Calculated properties

Rh₂BaSi (space group R3̄m)
functional: SCAN+rVV10
DOS near E_F (about ±0.2 eV): 0.413 states/eV per atom
mean magnitude of the group velocity on the Fermi surface: 4.548 10⁵ m/s

ZnCdSi2P3As (space group P1)
functional: DFT-PBEsol
remark: doubtful
average electron effective mass: 0.48 mₑ

ZrYC₂ (space group P4/mmm), using the YZrN₂ cell parameters
functional: DFT-HSE06
calculated energy gap: 0.00 eV

Ta3W2Co (space group P4/mmm)
functional: HSE03
lowest ω_opt(Γ) (< 0 if imaginary): 66.03 cm⁻¹

MoNb₂O₈ (space group P1), (001)-plane biaxial strain: +2.4%
functional: DFT-PBEsol
lowest ω_opt(Γ) (< 0 if imaginary): 61.53 cm⁻¹
⟨ε_∞⟩: 5.080
isotropically averaged refractive index n(λ → ∞): 2.254

LaMgGe₂ (space group P4/mmm), using the MgLaSn₂ cell parameters
functional: DFT-r2SCAN
remark: without LO-TO splitting
highest Γ-point phonon frequency: 173 cm⁻¹

Ti2VRh (space group P4/mmm)
functional: DFT-r2SCAN
lowest ω_opt(Γ) (< 0 if imaginary): 162.1 cm⁻¹

AuPtBa₂ (space group Amm2)
functional: PET-OMat-S (machine-learned potential)
remark: without LO-TO splitting
highest Γ-point phonon frequency: 103 cm⁻¹

SnTi₃ (space group Pm3̄m), (001)-plane biaxial strain: -1.6%
functional: DFT-HSE06
cell volume per atom: 17.6 Å³/atom

In₂CdSiO₆ (space group R3̄)
functional: PET-MAD-S 1.6 (machine-learned potential)
c44: 59.18 GPa
Hill-averaged Poisson ratio: 0.296
aggregate compressional wave velocity V_P: 6.291 km s⁻¹
transverse elastic wave velocity in the polycrystal: 3.387 km s⁻¹
Θ_D (elastic): 500.4 K

L21 AlCo₂Nb, (001)-plane biaxial strain: +1.6%
functional: MACE-MPA-0 (machine-learned potential)
lowest ω_opt(Γ) (< 0 if imaginary): 142.2 cm⁻¹

AlGa₃NAs₃ (space group Pmm2)
functional: PBEsol0
calculated energy gap: 1.50 eV

Mg3ZnSeTe3 (space group Cm), +1.5% biaxial strain in the (100) plane
functional: DFT-r2SCAN
calculated minimum direct band gap: 2.154 eV

Ti4IrAg (space group P4/mmm), at 8 GPa
functional: r²SCAN+SOC
DOS near E_F (about ±0.2 eV): 0.473 states/eV per atom

ScNbO4 (space group Pnc2)
functional: evGW@r²SCAN
calculated energy gap: 5.87 eV
experimental value: ScNbO4 (monoclinic wolframite-type, P2/c): band gap 4.8 eV (powder, UV-vis diffuse reflectance)

MoTa₂HfO₆ (space group R3)
functional: DFT-r2SCAN
spin polarization ratio near the Fermi energy: 42.08 %

AuBa₂O₂F (space group R3̄m)
functional: PET-OMAD-S (machine-learned potential)
cell volume per atom: 22.1 Å³/atom

CdZn₃Be₂Te₆ (space group P1)
functional: DFT-PBEsol
⟨ε_∞⟩: 8.546
isotropically averaged refractive index n(λ → ∞): 2.923

SrFeCoP2 (space group I-4m2)
functional: DFT-r2SCAN
cell volume per atom: 16.3 Å³/atom

AlZn₂Ta (space group P4/mmm)
functional: DFT-PBEsol
cell volume per atom: 14.7 Å³/atom

PdCu₂Ti (space group P4/mmm)
functional: DFT-HSE06
calculated energy gap: 0.00 eV

VRh3 (space group Pm-3m), +2.4% uniaxial strain along [001], other dimensions held
functional: MS1
DOS near E_F (about ±0.2 eV): 0.503 states/eV per atom
mean magnitude of the group velocity on the Fermi surface: 5.106 10⁵ m/s
strain energy per atom: 10.94 meV per atom
axial stress under uniaxial loading (tensile positive): 10.69 GPa

SnAgCu (space group R3̄m)
functional: HSE03
DOS near E_F (about ±0.2 eV): 0.241 states/eV per atom

Mg4Bi (space group P-3m1)
functional: r²SCAN+SOC
remark: doubtful
DOS near E_F (about ±0.2 eV): 0.431 states/eV per atom

RuLa₂Ca₂ (space group P4/mmm)
functional: r²SCAN+SOC
DOS near E_F (about ±0.4 eV): 0.906 states/eV per atom

AuKO (space group I4/mmm)
functional: MACE-MPA-0 (machine-learned potential)
lowest ω_opt(Γ) (< 0 if imaginary): 38.50 cm⁻¹

Pb₂Tl₂S₃ (space group C2/m), (001)-plane biaxial strain: -1%
functional: BEEF-vdW
calculated minimum direct band gap: 1.132 eV

paratellurite (TeO₂), uniaxial strain ∥ [100]: +2.4%
functional: MACE-MPA-0 (machine-learned potential)
cell volume per atom: 16.2 Å³/atom
experimental value: unstrained TeO2 (P41212): volume 14.66 Å³/atom (diffraction)

LuGa4N5 (space group I4/m)
functional: r²SCAN+D3(BJ)-ATM
formation enthalpy: -0.55 eV/atom

AlRbAsH (space group P3m1)
functional: PET-OMat-S (machine-learned potential)
cell volume per atom: 23.7 Å³/atom

ZrSrO₃ (space group Pnma), +2.25% shear deformation between [010] and [100]
functional: r²SCAN+D3(BJ)
strain energy per atom: 2.069 meV per atom
tangential stress: 2.140 GPa

Ta3Co2In3 (space group P-62m)
functional: DFT (LDA)
calculated energy gap: 0.00 eV